Within RPBE, rock-salt NaF is found to have a ΔEf of -2.63 eV atom⁻¹. Measurements on it find a formation enthalpy of -136.3 kcal/mol (NaCl structure, 298 K).
Within r2SCAN+rVV10, monoclinic CuO (#15) (remark: the highest of several in any direction; with HSE06's ε∞) is found to have a zone-center LO phonon frequency of 655 cm-1.
In1 Li1 S2 (#33) was studied in r²SCAN, where its cell parameter a equals 6.937 Å, its unit-cell parameter b equals 8.097 Å and its unit-cell parameter c equals 6.531 Å. Experiment gives it a = 6.887, b = 8.05, c = 6.474 Å (diffraction, on the paper's own axes).
WAl4 (Cm) was studied in revTPSS, where its total magnetic moment per atom equals 0.00 Bohr magnetons per atom.
Within PBE+U, wolframite-type FeWO4 is found to have a calculated min. direct gap of 2.28 eV.
Ba4B11O20F (Cmc21) was studied in optB88-vdW, where its cell parameter a equals 18.900 Å, its unit-cell parameter b equals 10.707 Å and its unit-cell parameter c equals 8.636 Å. Experimentally, it has a = 18.811, b = 10.715, c = 8.603 Å (296 K, diffraction, on the paper's own axes).
Within r2SCANh, Li1 Nb3 O8 (#14) is found to have an ε_inf of 4.87.
Within optB88-vdW, Fe2 O9 Se3 (#176) is found to have a calculated band gap of 1.08 eV.
Fe1 O4 Sb2 (#135) was studied in PET-OMat, harmonic, on a structure that the potential relaxed and DFT didn't (remark: without LO-TO splitting), where its maximum zone-center phonon frequency (no LO-TO splitting) equals 696 cm-1. In experiments on it, the highest zone-centre phonon is 709 cm⁻¹ (polarised Raman).
Si was studied in LDA, where its C33 equals 161 GPa, its C44 equals 75.4 GPa and its C66 equals 75.4 GPa. Measurements on it find a C33 of 166.1 GPa (single crystal, sample axes, axes 1 and 2 not cube axes, laser ultrasonics group velocity) and a C44 of 80 GPa (single crystal, 300 K).
Within PET-OMat, Reuss's bound at 300 K, on a structure that the potential relaxed and DFT didn't, B6 Gd1 (#221) is found to have a B0 of 155 GPa. Measurements on it find a bulk modulus of 190 GPa (single crystal, 298 K, X-ray compression).
rutile NiF2 was studied in PBEsol, where its C33 equals 215 GPa, its C44 equals 41.2 GPa and its C66 equals 98.2 GPa. When it is measured, the C33 is 220.8 GPa (300 K, ultrasonic pulse superposition), the C44 is 46.5 GPa (300 K, ultrasonic pulse superposition) and the C66 is 99.4 GPa (300 K, ultrasonic pulse superposition).